DFT results

sulfur(IV) oxide in P1, at 2 GPa; HSE06+D3 (remark: doubtful: two programs disagree under rVV10); volumetric change: -18.05 %
SnPbSSe in R3m, +2.4% biaxial strain in the (0001) plane; DFT (LDA); lowest Γ-point phonon frequency excluding acoustic modes (imaginary reported as negative): -47.15 1/cm
Sc2SeS in R3m; DFT-PBEsol; Debye temperature derived from elastic moduli: 466.7 K
Au2Mo3V3 in R32, on the lattice of V3Mo3Ni2; DFT-PBEsol (remark: without LO-TO splitting); highest optical phonon frequency at Γ: 349 1/cm
CdZn3Se4 in Amm2; Stillinger-Weber (force field) (remark: without LO-TO splitting); highest optical phonon frequency at Γ: 373 1/cm
Ga2TeSe in P-6m2; DFT (LDA); atomic volume: 25.9 Å³/atom
Pt2CaSrGe2Si4 in Amm2; optB88-vdW; enthalpy of formation: -0.60 eV/atom
CdZnBa2 in P4/mmm, on the lattice of Ba2ZnIn; DFT-r2SCAN; room-temperature resistivity: 29.8 μΩ cm
SrRhSn in P4/nmm, +1% uniaxial strain along [110]; DFT-r2SCAN; atomic volume: 25.9 Å³/atom
costibite cobalt sulfoantimonide in Pmn2_1; DFT-HSE06; atomic volume: 16.8 Å³/atom [lab value: volume 17.15 Å³/atom (diffraction)]
TaPbP in P4/nmm; HSE03; atomic volume: 20.0 Å³/atom
Sn2NiAuPd in P3m1, +1% biaxial strain in the (10-10) plane; DFT-HSE06; calculated band gap: 0.00 eV
Mo4C3 in R3m; DFT-PBEsol; atomic volume: 11.0 Å³/atom
Mg2Si in Fm-3m, +3% biaxial strain in the (110) plane; DFT-PBEsol; strain energy per atom: 14.47 meV per atom; ⟨σ∥⟩ (tension positive): 3.461 GPa
Zn3Ag2Mg in P6/mmm, on the lattice of MgPd2Zn3; DFT-HSE06; DOS near EF (about ±0.2 eV): 0.224 states/eV per atom
NiRuMo2 in Cmmm; DFT-PBEsol (remark: without LO-TO splitting); highest optical phonon frequency at Γ: 244 1/cm